Sr4Ti3O10 (I4/mmm): theory against experiment

Lattice constant c. Calculations give 28.11 Å with DFT-HSE06, 27.99 Å with DFT-PBEsol, 28.14 Å with DFT-r2SCAN and 28.33 Å with DFT-PBE. Measurements give 28.1 Å (Ruddlesden-Popper).

Electronic dielectric constant. Calculations give 5.658 with DFT-PBEsol, 4.61 with r²SCAN shifted to the HSE06 gap, 5.09 with DFT-r2SCAN, 5.093 with r²SCAN+D3(BJ), 4.65 with DFT-HSE06 and 4.77 with r²SCANh. In the lab it is 4.7 (powder, infrared reflectivity fit).

Static dielectric constant. Calculations give 156.1 with r²SCAN+rVV10, 210.2 with r²SCAN+D3(BJ) and 307.4 with DFT-PBEsol. Experiment gives 76.1 (Ruddlesden-Popper n=3, ceramic, 300 K, dielectric measurement) and 76 (ceramic, microwave frequency).

Lattice constant a. Calculations give 3.905 Å with DFT-r2SCAN, 3.935 Å with DFT-PBE, 3.897 Å with DFT-HSE06 and 3.89 Å with DFT-PBEsol. In the lab it is 3.9 Å (Ruddlesden-Popper).